First-principles data

Compound	Symmetry	Case	Theory	Result	measured
ScPb₂NbO₆	Amm2, #38	(001) plane strained biaxially by -1.5%, remaining dimensions unchanged	BLYP	electron effective mass 1.05 m_e	-
CdBeSSe	P3m1, #156	-	DFT-PBE	formation energy -0.57 eV/atom	-
Ge3SeTe2	C2/m	-	HSEsol	calculated band gap 0.51 eV	-
δ′-NbN	P63/mmc	-	DFT (r2SCAN)	volume 10.7 Å³/atom	volume 10.55 Å³/atom (diffraction)